Simulation summary

Formula & Symmetry & System & Method & Result & experimental value \\
\hline
In$_2$CdGeP$_4$ & I-42m & - & r2SCAN & theoretical density 4.642 g/cm³; ⟨d$_{NN}$⟩ 2.421 Å; a-axis lattice constant 5.835 Å; cell parameter along the c axis 11.32 Å; avg. NN distance at the P site (4 neighbors) 2.505 Å & - \\
Np$_2$KTe$_6$ & Immm & - & r2SCAN+SOC & density of states within about 0.2 eV of the Fermi energy 0.579 states/eV per atom; largest magnitude of the atomic orbital moment μ$_L$ 1.463 μB & - \\
Ti4Ni5Ga & P4/mmm & - & PBEsol & heat of formation -0.40 eV/atom & - \\
Ga$_5$NiTaTi & P4/mmm & on the lattice of TiTaNiAl5 & HSE06 & density of states within about 0.2 eV of the Fermi energy 0.369 states/eV per atom; degree of spin polarisation around E$_F$ -16.89 %; maximum local spin moment 1.075 μB & - \\
scheelite-type scandium vanadate & - & -2.4% uniaxial strain along [110] & HSE06 & calculated bandgap 3.87 eV & unstrained ScVO4 (I41/amd): optical gap = 3.49 eV (77 K, lowest band of the luminescence excitation spectrum) \\
InGa5BAs7 & R3m & - & PET-OMAD-S (machine-learned potential) & bulk modulus B$_0$ 67 GPa & - \\
C18H16Cl2N4O2Te2 & P-1 & - & r2SCAN+D3(BJ) & conduction-band effective mass 1.74 m0 & - \\
Fe$_4$MoTa & P-3m1 & +2.4% biaxial strain in the (0001) plane & EAM (force field) & atomic volume 13.4 A^3/atom & - \\
Fe$_7$Hf$_2$ & C2/m & +3.38% shear strain between [100] and [010] & r2SCAN & magnetic moment per atom 1.73 μB per atom & - \\
In$_2$Ti$_6$N & P-3m1 & - & r2SCAN+SOC & atomic volume 16.2 A^3/atom & - \\
CoMnGe & P6$_3$/mmc & - & SevenNet-l3i5 (machine-learned potential) & heat of formation -0.23 eV/atom & - \\
AlIr$_4$Nb & F-43m & - & PBEsol & density of states within about 0.2 eV of the Fermi energy 0.874 states/eV per atom & - \\
SrSiOSe$_2$ & P2$_1$2$_1$2$_1$ & - & SOGGA & calculated minimum direct band gap 3.043 eV & - \\
Ta3Pd2 & I4/mmm & +1.5% biaxial strain in the (100) plane & r2SCAN & density of states within about 0.2 eV of the Fermi energy 0.666 states/eV per atom; avg. in-plane stress (+ = tension) 1.704 GPa & - \\
AlY$_4$S$_3$ & I4/mmm & on the lattice of Y4InS3 & PET-OMat-S (machine-learned potential) & bulk modulus B$_0$ 61 GPa & - \\
Bi$_2$Sc$_6$SbTe$_3$ & C2/m & - & N12 & calculated bandgap 0.00 eV & - \\